DFT results

HSE gives HfO2 in P-3m1 a theoretical smallest direct gap of 6.519 eV. In experiments on HfO2 (monoclinic, P21/c), the smallest direct gap is 5.61 eV (powder, 300 K, diffuse reflectance).
PBE0@PBE predicts that Hf1 O4 Zr1 in P$\bar{4}$m2 ((110) biaxial strain, ε = -1.6%) has a theoretical smallest direct gap of 6.986 eV.